Computed values

Experiment gives CdO (Fm-3m) a volume of 12.94 Å³/atom (diffraction). At the DFT (r2SCAN) level, CdO (No. 216) shows a volume of 16.5 Å³ per atom. According to MACE-MPA-0+D3(BJ) (machine-learned potential), W2S3Se (No. 10) has a volume of 18.4 Å³ per atom. According to DFT (PBEsol), Cd2PH (No. 187) (at 6 GPa) has a volume of 18.7 Å³ per atom. According to DFT (PBE), NbW2Mo2 (Fmmm) has a volume of 16.3 Å³ per atom. In the lab, Pt2HgSe3 (C2/m) shows a volume of 23.82 Å³/atom (diffraction). At the DFT (PBEsol) level, Pt2HgSe3 (P-3m1) shows a volume of 20.7 Å³ per atom. At the DFT (PBEsol) level, AlInSc2O6 (No. 146) shows a volume of 11.1 Å³ per atom. According to DFT (LDA), HgGeAsBi (R3m) has a volume of 29.2 Å³ per atom. At the DFT (PBEsol) level, GaAlP2 (P3m1) shows a volume of 20.3 Å³ per atom. According to Stillinger-Weber (force field), ZnCdTe2 (No. 160) has a volume of 31.0 Å³ per atom. At the DFT (PBE) level, Hf3ZrN4 (No. 65) shows a volume of 11.8 Å³ per atom. At the DFT (PBE) level, Ni3Y2LuSb3 (No. 156) (uniaxial strain ∥ [11-20]: +2%) shows a volume of 21.4 Å³ per atom. According to DFT (LDA), GaSnC2 (R-3m) (at 7.5 GPa) has a volume of 11.3 Å³ per atom.